First-principles data

GeO2 (I41/amd, No. 141) by MACE-MPA-0 (machine-learned potential) -> volume per atom 10.8 Å³ per atom [measured: GeO2 (P42/mnm): volume 9.23 Å³/atom (diffraction)]
PbMg5S3Se3 (Cm, No. 8), at 2 GPa by DFT (PBEsol) -> electron effective mass m* 0.33 m_e
ordered Sc0.8Al0.2N (R-3m, No. 166) by SevenNet-l3i5+D3(BJ) (machine-learned potential) -> Voigt–Reuss–Hill shear modulus 127.4 GPa, polycrystalline Young's modulus (Hill) 318.5 GPa, single-crystal elastic constant C11 386.3 GPa, single-crystal elastic constant C12 141.9 GPa, single-crystal elastic constant C13 105.7 GPa, single-crystal elastic constant C33 431.9 GPa
ZrSnS4, atomically thin sheet, using the TiSnS4 cell parameters by DFT (PBE) -> electron affinity χ 6.20 eV
ZnSiSb2 (R3m, No. 160) by DFT (PBE) -> density ρ 4.891 g/cc, mean NN distance 2.612 Å, unit cell dimension a 4.337 Å, c-axis lattice parameter 21.07 Å, ⟨d⟩ from the Sb site to its 4 NNs 2.654 Å
alpha-BaSnP2O8 by DFT (PBE) -> volume per atom 15.0 Å³ per atom [measured: volume 14.13 Å³/atom (293 K, diffraction)]
InAl3O6 (Cm) by DFT-LDA -> calculated VBM–CBM gap 2.46 eV
Pb3Pt2S4Se (Cm, No. 8) by MACE-MPA-0 (machine-learned potential) -> volume per atom 23.5 Å³ per atom
Sn3S5Se (P3m1, No. 156) by PET-OMat-S+D3(BJ) (machine-learned potential) (remark: without LO-TO splitting) -> maximum zone-center phonon frequency (no LO-TO splitting) 350 cm-1
K4CuP2 (R-3m, No. 166) by PET-OMat-S (machine-learned potential) -> B0 17 GPa
Ru3Ni5Ge2Si2 (P3m1, No. 156), (0001) in-plane biaxial strain of +0.8% by r2SCAN meta-GGA -> near-Fermi-level density of states (DOS, window half-width ≈ 0.4 eV) 0.592 states/eV per atom
CrV3O6 (R3, No. 146) by DFT (PBE) (remark: doubtful) -> c-axis lattice parameter 13.90 Å